Computed values

## potassium lithium thallium antimonide KLiTlSb in R3m, no. 160, in the RbLiTlSb lattice
DFT-HSE06 results
theoretical band gap E_g: 0.68 eV

## PbGeO4 in I-4m2, no. 119, in the SnGeO4 lattice
DFT-HSE06 results
theoretical band gap E_g: 2.00 eV

## GaS in R-3m
HSE06+D3 results
volume per atom: 22.1 Å3/atom
observed: GaS (P63/mmc): volume 21.57 Å³/atom (diffraction)

## HfZrCr3Mo intermetallic in R3m, no. 160
DFT-r2SCAN results
volume per atom: 15.6 Å3/atom

## Zr3N4 (zirconium(IV) nitride) in R-3m, no. 166, -0.8% equibiaxial strain in (0001)
GW (G0W0 from HSE06) results
theoretical smallest valence-to-conduction band gap at the same k-point: 1.905 eV
observed: unstrained Zr3N4 (cubic Th3P4 type, I-43d): band gap 1.6 eV (direct; spectroscopy combined with theory, soft X-ray spectroscopy)

## Mo3Ti3Ge2Si in P-62m, no. 189, -2% [0001] uniaxial strain
DFT-r2SCAN results
volume per atom: 15.3 Å3/atom

## orthorhombic chromium monoboride, sheared by +2.25% between the [001] and [010] axes
PBEsol+DMFT results
largest lasting magnetic moment of any d shell in the paramagnetic regime: 0.199 Bohr magnetons
largest unscreened (instantaneous) d-shell local moment: 1.870 Bohr magnetons
mass enhancement m*/m: 1.252

## β-gallium(III) selenide, +1.6% equibiaxial strain in (001)
DFT-PBEsol results
lowest optical-branch frequency at the BZ center (negative for an imaginary mode): 50.76 cm⁻¹

## CaTiIr2 intermetallic in P4/mmm, no. 123
DFT-PBEsol results
bulk elastic modulus: 149 GPa

## InGa3AsSb3 in Cm
DFT-HSE06 results
volume per atom: 23.3 Å3/atom

## ScNi5 intermetallic in Cmmm, no. 65
DFT-r2SCAN results
magnetization M: 0.34 Bohr magnetons per atom

## InSb (indium antimonide)
B1WC results
theoretical band gap E_g: 0.00 eV
observed: band gap 0.17 eV (ZnS type, 298 K)

## KTaF6 in P42/mcm, on the lattice of AgTaF6
DFT-HSE06 results
theoretical smallest valence-to-conduction band gap at the same k-point: 8.579 eV

## AuSn2In intermetallic in P4/mmm, no. 123
DFT (LDA) results
volume per atom: 22.7 Å3/atom

## RuPt3 intermetallic in Pm-3m, no. 221
DFT-r2SCAN results
transverse acoustic velocity v_T in polycrystalline form: 2.429 km s⁻¹
elastic Debye temperature θ_D: 329.6 K

## cesium sodium phosphide CsNa2P in R3m, no. 160
DFT-PBEsol results
remark: doubtful: the gap is so narrow that the bands may be crossed or inverted
theoretical band gap E_g: 0.06 eV

## Ba2PBr in R-3m
DFT-PBEsol results
lowest optical-branch frequency at the BZ center (negative for an imaginary mode): 67.09 cm⁻¹
lattice thermal conductivity (κ_xx + κ_yy + κ_zz)/3 at 300 K: 1.945 W m-1 K-1
lattice contribution to the thermal conductivity normal to the c axis at 300 K: 2.369 W m-1 K-1
lattice thermal conductivity κ_L along c at 300 K: 1.098 W m-1 K-1
isotropic average of the lattice thermal conductivity tensor at 300 K in the absence of isotopic disorder: 1.955 W m-1 K-1

## Hg4S3Se in I4/mmm
DFT-PBEsol results
bulk elastic modulus: 79 GPa

## PbO2 (lead dioxide) in P4_2/mnm, no. 136, in the SnO2 lattice
DFT-r2SCAN results
theoretical band gap E_g: 0.48 eV
observed: unstrained PbO2 (β, P42/mnm): optical gap 1.7 eV

## Ga7As4Sb3 in R3m, no. 160, P = 4 GPa
MACE-MPA-0 (machine-learned potential) results
lowest optical-branch frequency at the BZ center (negative for an imaginary mode): 27.23 cm⁻¹

## Fe2CoGe in P4/mmm, +0.5% biaxial strain in the (100) plane
HISS results
electronic density of states near the Fermi level (within about 0.2 eV): 0.302 states/eV per atom
spin polarization ratio near the Fermi energy: -24.61 %
maximum spin magnetic moment on a single atom: 3.280 Bohr magnetons
E(ε) − E(0): 0.109 meV atom⁻¹
⟨σ_∥⟩ (tension positive): 0.740 GPa

## IrAgCu2 in P4/mmm, at 10 GPa
PET-OMat-S (machine-learned potential) results
volume per atom: 13.2 Å3/atom

## CuAgB2O4 in C2
r2SCAN+D3(BJ) results
harmonic average of the effective mass of holes over crystal directions: 2.573 m0
frequency of the highest optical mode at Γ in the computed cell: 1270 cm⁻¹
enthalpy of mixing ΔH_mix from the C2/c end members AgBO2 and CuBO2: 26.97 meV atom⁻¹

## potassium sodium indium chloride KNa2InCl6 in R-3, no. 148
TPSSh results
theoretical band gap E_g: 4.92 eV

## CaO2 (calcium peroxide) in Pa-3, no. 205
DFT (LDA) results
theoretical smallest valence-to-conduction band gap at the same k-point: 3.522 eV

## Cu3Al intermetallic in P6_3/mmc, no. 194
PET-OMAD-S (machine-learned potential) results
elastic Debye temperature θ_D: 389.6 K

## Sn2NbHfS4Se4 in P-1, no. 2
HSE06+D3(BJ) results
theoretical band gap E_g: 0.00 eV

## LaCuAlGa2 intermetallic in Fmm2, no. 42
DFT-HSE06 results
volume per atom: 19.4 Å3/atom

## CuGeP2 in I-42d, no. 122
MACE-MPA-0 (machine-learned potential) results
bulk elastic modulus: 73 GPa

## lanthanum gallium silicide LaGaSi in P-6m2, no. 187
DFT-PBEsol results
remark: doubtful: two programs disagree under PBEsol
volume per atom: 21.7 Å3/atom

## Ga2Ag2GeO6 in C2/m, no. 12, P = 9 GPa
PET-OMAD-S (machine-learned potential) results
volume per atom: 11.5 Å3/atom

## Cs2RbWF6 in Fm-3m
DFT-r2SCAN results
mass density: 5.212 g/cm^3
average distance from each atom to its closest neighbor: 2.367 Å
cell length a: 9.388 Å
avg. NN distance at the Rb site (6 neighbors): 2.641 Å